At the GW (G₀W₀@PBE) level, Ga2AlAsSb2 (Imm2) (+4.5% shear strain between [001] and [100]) (remark: doubtful: the gap is so narrow that the bands may be crossed or inverted) shows a theoretical smallest direct gap of 0.112 eV.
At the GGA-PBEsol level, Ge2Bi2Te5 (#8) shows a shortest distance from Ge to its first shell of neighbours of 2.739 Å and a longest distance from Ge to its first shell of neighbours of 3.252 Å.
At the mBJ level, In2GaAlO6 (R3) (+2% uniaxial strain along [0001], other dimensions held) shows a hole mass (harmonic mean over directions) of 2.056 m_e.
At the GGA-PBE level, Mg2SnSiO6 (#146) ((10-10) plane strained biaxially by +1.5%) shows an energy relative to the unstrained cell of 3.949 meV/atom and a mean in-plane stress, positive in tension of 4.221 GPa.
According to LDA, ordered In0.75Ga0.25Te (#121) has a formation energy of -0.25 eV per atom.
According to SCAN, Pb2SbAuTe5 (#156) has a theoretical band gap of 0.00 eV.
According to PBE+U, KNiBO3 (#19) has a formation energy of -2.14 eV per atom.
At the GGA-PBE level, MgCu3O4 (#215) shows a density of 4.885 g/cm³, a mean distance to the nearest neighbour of 1.973 Å, a lattice constant a of 4.560 Å and a mean distance from the Cu site to its 4 nearest neighbours of 1.971 Å.
According to GGA-PBEsol, orthorhombic perovskite sodium magnesium fluoride ((001) plane strained biaxially by +1.5%) has a theoretical band gap of 6.73 eV.
According to PET-OMat-S (machine-learned potential), alpha2-Ti3Ga ((0001) plane strained biaxially by -1.5%) has a lowest optical phonon at the zone centre (negative if imaginary) of 133.1 cm⁻¹.
At the GGA-PBEsol level, ZrMo2IrSi4 (#6) shows a mean distance from the Mo site to its first shell of neighbours of 2.831 Å.
At the GGA-PBE level, KO3Br (#160) ((0001) plane strained biaxially by -3%) shows a strain normal to the (0001) plane of 3.429 %.
At the PBE+U level, Eu2Sr3Sn2P6 (#55) shows a theoretical gap between filled and empty bands at the mesh's k-points, which can be wider than the band gap (0 if under 0.1 eV) of 0.13 eV.
According to MACE-MPA-0 (machine-learned potential), an atomically thin sheet of manganese(II) iodide (remark: not the ground state) has a formation energy of -0.65 eV per atom.
According to mBJ, tetragonal lead titanate (+2% (110) biaxial strain, out-of-plane dimension fixed) has a hole mass (harmonic mean over directions) of 0.635 m_e.
According to WC, CaBeTiPb2 (#129) has a density of states within about 0.2 eV of the Fermi level of 0.979 states/eV per atom and a largest spin moment on one atom of 0.001 μB.
At the optB88-vdW level, rock-salt hafnium carbide shows a volume of 12.6 Å³ per atom.
According to GGA-PBE, RuMoN2 (#166) has a theoretical band gap of 0.00 eV.
According to GGA-PBEsol, FeSi-type OsSi (P213) (+2% biaxial strain in the (111) plane, other dimensions held) (remark: without LO-TO splitting) has a highest zone-center phonon frequency of 473 cm⁻¹.
At the GGA-PBEsol level, cubic strontium stannate (#221) shows a volume of 13.4 Å³ per atom. When SrSnO3 (Pnma) is measured, the volume is 13.13 Å³/atom (diffraction).
At the HSE06@PBE level, germanium monosulfide (#63) shows a theoretical smallest direct gap of 1.413 eV. In the lab, GeS (Pnma) shows a smallest direct gap of 1.6 eV (single crystal, room-temperature absorption).
At the PBE+D3(BJ) level, WVS2Te2 (#187) shows a density of states within about 0.2 eV of the Fermi level of 0.385 states/eV per atom, a spin polarisation near the Fermi level of -35.28 % and a largest spin moment on one atom of 0.645 μB.
At the GGA-PBEsol level, Nb2VRe (#10) shows a formation energy of -0.14 eV per atom.
According to GGA-PBEsol, zinc tin antimonide (#122) (under uniaxial strain of -0.8% in the [001] direction) has a lattice constant a of 6.295 Å, a lattice constant c of 12.52 Å, a density of 5.724 g/cm³, a mean distance to the nearest neighbour of 2.674 Å, a shortest distance from Zn to its first shell of neighbours of 2.624 Å and a longest distance from Zn to its first shell of neighbours of 2.624 Å. When unstrained ZnSnSb2 (chalcopyrite, I-42d) is measured, a = 6.273, c = 12.546 Å (298 K) and the density is 5.752 g/cm³ (X-ray).